Calculated properties

compound  symmetry  system  method  remark  highest zone-center phonon [cm⁻¹]  expt.
LuOCl  P4/nmm  lattice parameters set to LaOCl values  LDA  without LO-TO splitting  461  -
Lu2GaAlS5O  Cm  -  MACE-MPA-0 (machine-learned potential)  without LO-TO splitting  521  -
NaSr2SiI  P4mm  -  r²SCAN  without LO-TO splitting  276  -
CoAl₃  Imm2  -  MACE-MPA-0 (machine-learned potential)  without LO-TO splitting  361  -
ordered In₀.₅Al₀.₅P₀.₅Sb₀.₅  R3m  biaxially strained by +2% in the (0001) plane  PBEsol  without LO-TO splitting  406  -
hexagonal BN  -  (0001)-plane biaxial strain: +1.5%, cell clamped out of plane  LDA  without LO-TO splitting  1313  unstrained BN (hexagonal layered (h-BN), P63/mmc): highest zone-centre phonon = 1365 cm⁻¹ (powder, Raman spectroscopy)
rutile SnO₂  -  biaxially strained by +1.5% in the (110) plane  r²SCAN  without LO-TO splitting  741  unstrained SnO2 (rutile (cassiterite), P42/mnm): highest zone-centre phonon = 773 cm⁻¹ (Raman)
ordered Nb₀.₅Ta₀.₅C  P4/mmm  -  SevenNet-l3i5 (machine-learned potential)  without LO-TO splitting  528  -
Nb₃Zr₄N₇  C2/m  -  PET-MAD-S 1.6 (machine-learned potential)  without LO-TO splitting  543  -
LaH₂  Fm3̄m  lattice parameters set to LuH₂ values  PBEsol  without LO-TO splitting  1382  -
Hf₃GeO₈  P4̄m2  -  PBEsol  without LO-TO splitting  724  -
ordered AlAs₀.₂Sb₀.₈  R3m  -  PET-OMAD-S (machine-learned potential)  without LO-TO splitting  346  -
NbGa₃Li₃O₈  R3̄m  -  MACE-MPA-0 (machine-learned potential)  without LO-TO splitting  599  -
MgBaOSe  Pm  -  SevenNet-l3i5 (machine-learned potential)  without LO-TO splitting  555  -
GeSe  -  two-dimensional crystal  PBE  without LO-TO splitting  232  -
HfNBr  -  two-dimensional crystal, under an in-plane biaxial strain of +3%  PBE  without LO-TO splitting  594  -